DFT results

ordered HgS0.25Se0.25Te0.5 (P3m1); GGA-PBEsol; atomic volume: 30.9 A^3/atom
ordered MoS1.5Se0.5 (P-3m1), +3% equibiaxial strain in (0001); PBE+D3(BJ); electron band mass: 0.58 m_0
4H hexagonal Ag, initially P63/mmc; PET-OMAD-S (machine-learned potential); Voigt–Reuss–Hill shear modulus: 44.44 GPa; isotropic Young's modulus in the Voigt–Reuss–Hill (VRH) scheme: 117.9 GPa; energy relative to fcc: 3.52 meV/atom; Poisson's ratio (Hill): 0.326; longitudinal wave velocity of the polycrystalline aggregate: 3.998 km s⁻¹; shear sound speed (polycrystalline): 2.031 km s⁻¹ [experiment: Ag (Fm-3m): Young's modulus = 78 GPa, longitudinal speed of sound = 3.6 km/s (isotropic), transverse speed of sound = 1.656 km/s (298 K, quasi-isotropic); Ag (fcc, Fm-3m): shear modulus = 30.3 GPa, Poisson's ratio = 0.37 (298 K)]
CoCuGaSb (Pmc2_1), -2% equibiaxial strain in (001); PW91; near-Fermi-level density of states (DOS, window half-width ≈ 0.2 eV): 0.335 states/eV per atom
K2OsBr6 (Fm-3m); r2SCAN meta-GGA; near-Fermi-level density of states (DOS, window half-width ≈ 0.2 eV): 0.566 states/eV per atom; degree of spin polarisation around EF: -100 %; highest spin moment of any atom: 1.250 μB
Si2CGe (P-4m2), uniaxially strained by +2% along [110]; r2SCAN meta-GGA; mean lateral strain ε_lat: -0.475 %
InAl2N3 (P3m1), uniaxially strained by -1% along [1-100]; GGA-PBEsol; atomic volume: 12.0 A^3/atom
CdCuSb (F-43m), on the lattice of MgCuSb; GGA-PBE; average nearest-neighbor distance: 2.707 Å; mean bond length between the Cd site and its 4 nearest neighbours: 2.707 Å
ordered In0.5Ga0.5Te0.5Se0.5 (P2/m); GGA-PBE; atomic volume: 26.5 A^3/atom
Ag2CuSb (P3m1), at 2.5 GPa; r2SCAN meta-GGA; near-Fermi-level density of states (DOS, window half-width ≈ 0.2 eV): 0.344 states/eV per atom
CoCuAl2 (P2/m); GGA-PBEsol; wavenumber of the lowest-lying optical phonon at the Brillouin zone centre (negative if imaginary): 121.7 1/cm
ScAlO3 (R32), at p = 2 GPa; GGA-PBE; calculated minimum direct band gap: 4.567 eV
TiS2 (P63/mmc); r²SCAN+rVV10 (remark: doubtful); near-Fermi-level density of states (DOS, window half-width ≈ 0.2 eV): 0.183 states/eV per atom
ZrAl3-type MnPd3, AFM, alternating (100) planes; PW91 (remark: doubtful); near-Fermi-level density of states (DOS, window half-width ≈ 0.4 eV): 0.767 states/eV per atom
GaAl2Sb3 (P3m1); PBE+D3; wavenumber of the lowest-lying optical phonon at the Brillouin zone centre (negative if imaginary): 47.49 1/cm
TiTaSi (Pnma), at the lattice parameters of HfTaSi; AM05; near-Fermi-level density of states (DOS, window half-width ≈ 0.4 eV): 0.623 states/eV per atom
Co2FeAl (Fm-3m); GGA-PBEsol (remark: doubtful); near-Fermi-level density of states (DOS, window half-width ≈ 0.2 eV): 0.279 states/eV per atom; degree of spin polarisation around EF: 56.82 %
anti-Ruddlesden-Popper Ca4P2O; r2SCAN meta-GGA; mass per unit volume: 2.598 g/cm3; average nearest-neighbor distance: 2.529 Å; lattice parameter a: 4.498 Å; c lattice constant: 15.05 Å; mean bond length between the P site and its 9 nearest neighbours: 3.106 Å [experiment: a = 4.497 Å]
ordered AlAs0.75Sb0.25 (Amm2); GGA-PBE (remark: without LO-TO splitting); highest optical phonon frequency at Γ: 364 1/cm
Ti3SiO8 (C2/m), (001) in-plane biaxial strain of +2%, no out-of-plane cell relaxation; GFN1-xTB (tight binding); energy difference ΔE with respect to the unstrained lattice: 9.151 meV/atom; ⟨σ∥⟩ (tension positive): 7.894 GPa
Sb2S2Te (I4/mmm), at p = 4.5 GPa; PBE+D3(BJ) (remark: doubtful); near-Fermi-level density of states (DOS, window half-width ≈ 0.2 eV): 0.108 states/eV per atom
rutile (TiO2), uniaxially strained by +2% along [001]; Buckingham (force field); wavenumber of the lowest-lying optical phonon at the Brillouin zone centre (negative if imaginary): 143.6 1/cm
CuSb4AlTe8 (C2/m); r2SCAN meta-GGA; calculated band gap Eg: 0.00 eV
TaInSe2 (P-6m2), at the lattice parameters of TaInS2; PW91; near-Fermi-level density of states (DOS, window half-width ≈ 0.2 eV): 0.310 states/eV per atom; mean magnitude of the group velocity on the Fermi surface: 4.601 10⁵ m/s